Simulation summary

We ran PET-OMat-S (machine-learned potential) on cubic W3Sn (space group Pm-3n) and found that its volume per atom is 17.1 Å3/atom.

When tetragonal Cu2ZnI4 (space group I-42m) (uniaxial [100] strain of +2%) is calculated with GFN1-xTB (tight binding), the calculated bandgap energy is 2.92 eV. Experimentally, Cu2ZnI4 (I-42m) has a band gap of 3.1 eV (film, optical absorption).